DFT results

Task: estimate the DFT (r2SCAN) result for Cs2CaMg2Te4 (space group C2/m).
Answer: energy of formation -1.40 eV/atom

Q: What does DFT (LDA) give for Fe3CoPdMn (space group P3m1) (at 5 GPa)?
A: The net moment is 2.06 μB/atom.

Q: What does DFT (r2SCAN) give for Cu2HgSiSeS2Te (space group Cm) (+2% uniaxial strain along [001])?
A: The hole mass (harmonic mean over directions) is 0.753 m_e, the energy relative to the unstrained cell is 1.741 meV/atom and the uniaxial stress, positive in tension is 1.253 GPa.

Task: estimate the optB88-vdW result for monoclinic Al₅Ni₃Pt₂ (space group C2/m, #12) (+1.5% equibiaxial strain in (001)).
Answer: density of states within about 0.2 eV of the Fermi level 0.382 states/eV per atom

Task: estimate the hybrid DFT (HSE06) result for rhombohedral As₇BGa₆ (space group R3m, #160) (in the unit cell of Al₆BAs₇).
Answer: theoretical band gap 0.64 eV

Q: What does DFT (LDA) give for BiNbO4 (space group Cmc21) (+1% uniaxial strain along [100])?
A: The theoretical smallest direct gap is 2.742 eV.
In the lab, unstrained BiNbO4 (P-1) shows a band gap of 3.36 eV (powder, diffuse reflectance).

Q: What does vdW-DF3-opt1 give for C6Br8O4 (space group P-1) (at 3 GPa)?
A: The theoretical smallest direct gap is 1.861 eV.

Task: estimate the HISS result for orthorhombic C₄H₁₀N₂O₄ (space group Pccn, #56) (ε_biax = +2% in the (010) plane, all other strains zero).
Answer: mean electron mass 2.52 m_e

Task: estimate the DFT (r2SCAN) result for NaUSe4 (space group R-3m) (remark: without LO-TO splitting).
Answer: top optical phonon 214 cm-1

Q: What does DFT-PBEsol give for hexagonal Sb₂O₃ (antimony trioxide) (space group P6₃mc, #186)?
A: The theoretical band gap is 0.88 eV.
When Sb2O3 (phase not stated) is measured, the band gap is 4.2 eV.

Q: What does SevenNet-l3i5 (machine-learned potential) give for LaAu2O4 (space group I41/a)?
A: The bulk modulus is 128 GPa.

Q: What does hybrid DFT (HSE06) give for tetragonal MgSTe₄Zn₄ (space group I4̄m2, #119) (uniaxial [110] strain of +1.5%)?
A: The volume is 28.0 Å³/atom.